Within r2SCAN+rVV10, TiGeCl₆ (R3) is found to have a calculated band gap of 1.75 eV.
The (111) surface of RbIrNbO6 (Cm) was studied in r²SCAN (remark: may be polar), where its surface energy equals 0.72 J/m2.
Within r2SCAN, with independent particles, Y₃Zn₂Al₂Ge₄As (R3m) is found to have a film's extinction coefficient k at 365 nm of 2.53 and a film's refractive index n at 365 nm of 3.00.
antimony arsenide (Pnma) (temperature: 300, bands: hse06, carriers: electrons, doping: 19) was studied in strained cells' levels (r2SCAN, without spin-orbit coupling), where its electrons' deformation potential equals 5.4 eV.
CrV₂O₄ (Imma) was studied in r2SCAN+U, where its formation energy equals -2.33 eV/atom.
BaS7 (C2) (element: Ba) was studied in r2SCAN, harmonic, where its lowest optical phonon at Γ (negative if imaginary) by r2SCAN equals 47 cm⁻¹, its highest phonon at Γ without the LO shift by r2SCAN equals 475 cm⁻¹, its lowest phonon among the waves that double the cell (negative if imaginary) by r2SCAN equals 17 cm⁻¹, its most imaginary phonon (negative, or 0 if there is none) by r2SCAN equals 0 cm⁻¹, its top of the phonon spectrum by r2SCAN equals 476 cm⁻¹ and its mean phonon frequency by r2SCAN equals 207 cm⁻¹.
Within r²SCAN, Li₂In₃Sn₃(0001) (R3̄m) is found to have a work function of 3.55 eV.
Ag₂CdGeTe₂Se₂ (C2) was studied in HSE06, where its calculated least direct gap equals 0.79 eV.
Within r²SCAN, LiCu₂Sn (Pmmn) is found to have a shear modulus of 30 GPa and a Young's modulus of 79 GPa.
ScTiN₂ (C2/m) was studied in r²SCAN, where its shear modulus equals 190 GPa and its Young's modulus equals 456 GPa.
Zn₂GeS₄ (I4̄) was studied in r²SCAN, where its formation energy equals -0.71 eV/atom.
Within isotropic Eliashberg theory in r2SCAN, Nd₃Th (Pm3̄m) is found to have a superconducting temperature by isotropic Eliashberg theory of 7.0 K.
Zr6PdAs2 (P-62m) was studied in a learned potential, at 300 K with vibrations, on a structure that the potential relaxed and DFT didn't, where its volume at 300 K with vibrations by a learned potential equals 19.88 Å³ per atom.
Sr2Ca2Dy2NiAl2O11 (C2/m) was studied in HSE06 (remark: 4f levels left out), where its calculated band gap equals 3.24 eV.
H₃PO₂ (C2) was studied in r2SCAN+rVV10, where its formation energy equals -1.03 eV/atom. Experiment gives H3PO2 (P21212) a formation enthalpy of -145.5 kcal/mol (relative to white phosphorus).
Within r2SCAN+U, Co3Mn7O11 (P21) is found to have a Young's modulus of 86 GPa.
Within r²SCAN, ZrZn (Pm-3m) is found to have a volume of 18.4 Å³/atom. As measured, it has a volume of 18.56 Å³/atom (diffraction).
Within r²SCAN, Hf₂O(SO₄)₃ (R3̄c) is found to have a net magnetic moment of 0.00 μB/atom.
Within r2SCAN+rVV10, Rb₂In₆As₄Se (Fmm2) is found to have a calculated band gap of 0.82 eV.
Within r2SCAN+rVV10, tungsten(IV) oxide (Pbcn) is found to have a shear modulus of 129 GPa and a Young's modulus of 337 GPa.
NdTiNbO₆ (P3) was studied in r2SCANh, where its volume equals 13.1 Å³/atom.
Within r²SCAN, Ti3AgN (Pm-3m) is found to have a spin polarisation of the current, negative for the minority spin of 0.00 %, a lowest plasma frequency of any direction of 2.49 eV, a highest plasma frequency of any direction of 2.49 eV, a resistivity times mean free path of 22.4 10⁻¹⁶ Ω m², a resistivity times mean free path, along the best axis of 22.4 10⁻¹⁶ Ω m² and a resistivity times mean free path, along the worst axis of 22.4 10⁻¹⁶ Ω m².
LiAg₃ (Pm3̄m) was studied in r²SCAN, where its bulk modulus equals 76 GPa.
Within r²SCAN, Hf₂Ta₂C₂AsP (R3m) is found to have a formation energy of -1.01 eV/atom.
Within r2SCAN+DMFT at 600 K with a fixed double counting, ScMnCo₄Al₂ (P4/mmm) (double counting: fixed, bands: r2scan, kelvin: 600) is found to have a resistivity's change with a tenth of the assumed scattering rate of 28 % and a paramagnet's electronic thermal conductivity at 600 K by DMFT of 6.3 W/(m K).
Within r²SCAN, the (110) surface of FeBe2Si3 (I4cm) (no spin) is found to have a surface energy of 1.57 J/m2.
Within r²SCAN, Sc₂Mg₃Ga₂B₈ (P3̄m1) is found to have a volume of 11.6 Å³/atom.
Within r²SCAN, LiNi₂O₄ spinel is found to have a resistivity times mean free path of 23.8 10⁻¹⁶ Ω m², a resistivity times mean free path, along the best axis of 23.8 10⁻¹⁶ Ω m², a resistivity times mean free path, along the worst axis of 23.8 10⁻¹⁶ Ω m² and a spin polarisation of the current, negative for the minority spin of 0.00 %.
Be₂NiSiSe₄ (I4̄) was studied in HSE06, where its calculated band gap equals 1.12 eV.
Within r²SCAN, HoNiZnSi₂ (I4̄m2) is found to have a resistivity at 300 K of a square wire 8 nm wide in r2SCAN of 36.8 μΩ cm.
Within r2SCAN, from the optical spectrum, K₃BaSi₈ (P6/mmm) is found to have a plasma energy of the free electrons of 4.33 eV.
Within r²SCAN, PbSc₂O₄(100) (Pnma) is found to have an ionization energy of 4.97 eV.